brannerite-type CdV2O6 (C2/m), +2% biaxial strain in the (010) plane
functional: revPBE
mean electron effective mass: 1.67 m_e

delta′-NbN
functional: PBEsol
volume: 10.6 Å³/atom
experiment: volume = 10.55 Å³/atom (diffraction)

Na2TaVO6 (Fm-3m, cubic), 12 GPa
functional: HSEsol
calculated smallest direct gap: 1.873 eV

Sn2CGe (P3m1, trigonal)
functional: PBEsol
density of states within about 0.2 eV of the Fermi level: 0.204 states/eV per atom

ZnTeMoO6, 2D sheet
functional: BLYP
ionization energy: 7.73 eV

Ta2Co (I4/mcm, tetragonal), -2% (001) biaxial strain
functional: SevenNet-l3i5 (machine-learned potential)
energy relative to the unstrained cell: 10.91 meV/atom
mean in-plane stress, positive in tension: -5.626 GPa

AuAlCl4 (C2/m)
functional: PBE+D3(BJ)
calculated band gap: 1.47 eV

LiAgTa2O6 (R32, rhombohedral), +3% biaxial strain in (0001), no Poisson relaxation
functional: HSE06@PBE
calculated smallest direct gap: 3.992 eV

ZrSi5N8 (Pm, monoclinic)
functional: PBEsol
mean electron effective mass: 1.08 m_e

ordered PbS0.5Se0.5 (P4/nmm, tetragonal)
functional: revTPSS
calculated smallest direct gap: 0.319 eV
experiment: PbS0.5Se0.5 (alloy, Fm-3m): band gap = 0.33 eV (300 K)

YLuSbBi (R3m, rhombohedral)
functional: MACE-MPA-0 (machine-learned potential)
lowest optical phonon at the zone centre (negative if imaginary): 90.82 cm⁻¹

BaCaPd4P4 (I4/mmm)
functional: PET-OMAD-S (machine-learned potential)
remark: without LO-TO splitting
highest zone-center phonon frequency: 354 cm-1